DFT results

Within LDA, a freestanding sheet of Cd2AsBr (space group R3m, no. 160) (1-layer-thick film) (remark: doubtful: it includes the strain energy of another functional's geometry) is found to have an E_form of -0.27 eV/atom.
the (010) IrSbTe surface (space group Pca2_1, no. 29) (12.8 Å slab) was studied in r2SCAN, where its E_vac − E_VBM equals 5.07 eV.
LiAg (space group P4/mmm, no. 123) was studied in r2SCAN+rVV10, where its polarization-averaged intraband plasma energy equals 7.855 eV, its Drude plasma frequency for light polarized in the basal plane equals 7.852 eV, its c-axis Drude plasma frequency equals 7.861 eV, its product of resistivity and electron mean free path, averaged over directions equals 9.494 10⁻¹⁶ Ω m², its product of resistivity and electron mean free path in the ab plane equals 9.535 10⁻¹⁶ Ω m² and its c-axis resistivity scaling figure of merit (ρ0λ) equals 9.413 10⁻¹⁶ Ω m².
Within PBE+D3(BJ), WMoSe4 (space group Cc) is found to have an E_form of -0.62 eV/atom.
The (100) surface of ZrO2 (space group Pca21) (10.6 Å film) was studied in HSE06@PBE, where its calculated direct gap Eg,dir equals 5.640 eV. Measurements on bulk ZrO2 (monoclinic, P21/c) find a smallest direct gap of 5.3 eV (electron energy loss spectroscopy).
A neutral Ti interstitial in TiSn3S8 (space group R-3m) (24-atom cell, from the pure elements) was studied in SCAN (remark: doubtful: it includes the strain energy of another functional's geometry), where its defect formation energy equals -2.26 eV.
Within PBE+D3(BJ), Mo3S4Se2 (space group Cm, no. 8) is found to have a direction-averaged hole mass mh (harmonic mean) of 0.759 m_e, a modulus of rigidity (Hill average) of 42.86 GPa, an E_VRH of 103.7 GPa and an isotropic Poisson ratio (VRH) of 0.210.
HgZn5S3Se3 (space group P3m1) was studied in PBE+U, where its calculated largest Eg near the Fermi energy equals 0.780 eV and its calculated E_gap (HOMO-LUMO) equals 0.780 eV.
Within PBE, the (001) CuP2 surface (space group P2_1/c, no. 14) (13.9 Å slab) is found to have an electron affinity (EA) of 5.13 eV.
Within optB88-vdW, a freestanding sheet of TiPtSe3Te (space group Pm, no. 6) (1-layer-thick film) (remark: doubtful) is found to have an electron affinity (EA) of 4.96 eV.
Within PBE, the (100) Pd2Co3NiO6 surface (space group C2/m, no. 12) (14.2 Å slab) is found to have a work function Φ of 5.01 eV.
Within PBE, the (0001) Sc2O3 surface (space group R-3c, no. 167) (4.8 Å slab) is found to have an E_vac − E_VBM of 3.94 eV.
ordered In0.5AlGa0.5O3 (space group R3, no. 146) was studied in PBE, where its excess enthalpy over a mechanical mixture of R3 InAl3O6 and R3 InGa3O6 equals 11.50 meV per atom.
Within PBEsol, In on the Ge site (In_Ge) in ordered Sn0.5Ge0.5S2 (space group I-4, no. 82) (1/5 substitution) is found to have a calculated largest Eg near the Fermi energy of 1.798 eV and a calculated E_gap (HOMO-LUMO) of 0.000 eV.
Within PBEsol, a neutral N-site vacancy (V_N) (next to 2 In and 4 Sc) in ordered Sc0.5In0.5N (space group P4/mmm, no. 123) (supercell size: 32 atoms, reference: pure elements) (remark: doubtful: it includes the strain energy of another functional's geometry) is found to have a defect formation energy of 2.48 eV.
InGa5P3Sb3 (space group Pm) was studied in PET-OMat-S (machine-learned potential), where its E_form equals -0.21 eV/atom.
Ta3VNb2N6 (space group P31m, no. 157) was studied in PET-OMat-S (machine-learned potential), where its E_form equals -1.13 eV/atom.
A neutral O vacancy (next to 1 Co, 1 Ge and 2 Mg) in MgCoGeO4 (space group Imma) (28-atom cell) was studied in PBEsol, where its average outward displacement of the defect's nearest neighbors equals -0.016 Å and its maximum change in position of a host atom equals 0.184 Å.
Within PBEsol, ordered Hf0.25Ti0.75Si2 (space group Amm2, no. 38) is found to have a N(E) within ~0.4 eV of EF of 0.288 states/eV per atom.
Within PBEsol, the (110) NbAs surface (space group I4_1md, no. 109) (7.3 Å slab) is found to have a work function Φ of 4.12 eV.
the (110) LaPtGe surface (space group I4_1md, no. 109) (4.6 Å slab) was studied in PBEsol, where its N(E) within ~0.2 eV of EF equals 0.566 states/eV per atom.
K2GeF6 (space group P-3m1) was studied in PBEsol, where its average high-frequency dielectric constant equals 2.103, its n∞ (orientational average) equals 1.450 and its birefringence (ne − no) equals -0.014. In the lab, it shows a refractive index of 1.381 (at 589 nm, least principal value).
Bi3SbTe6 (space group Pm, no. 6) was studied in HSE06@PBE, where its calculated direct gap Eg,dir equals 0.438 eV.
Within LAK, a neutral Ba vacancy in Ba2LuNbO6 (space group Fm-3m) (30-atom cell) is found to have a calculated largest Eg near the Fermi energy of 3.457 eV and a calculated E_gap (HOMO-LUMO) of 0.000 eV.